Compound & Space group & System & Method & Result & experimental value \\
\hline
orthorhombic Nb2WCN2 & Amm2 & +4.5% shear, axes [010] and [001] & HSE12+SOC & electronic density of states near the Fermi level (within about 0.2 eV) 0.054 states/eV per atom; energy difference ΔE with respect to the unstrained lattice 16.19 meV per atom; shear stress σs 10.95 GPa & - \\
tetragonal IrS2 & P42/mnm & - & PET-MAD-S 1.6 (machine-learned potential) & mean atomic volume 17.6 Å3/atom & IrS2 (Pnma): volume = 16.54 Å³/atom (diffraction) \\